Simulation summary

When BiSbSeS2 [R3m] is calculated with PET-OMat-S+D3(BJ) (machine-learned potential), the mean atomic volume is 25.6 A^3/atom.
We ran Stillinger-Weber (force field) on cubic cadmium selenide [No. 216] and found that its mean atomic volume is 27.7 A^3/atom. When CdSe (P63mc) is measured, the volume is 28.05 Å³/atom (diffraction).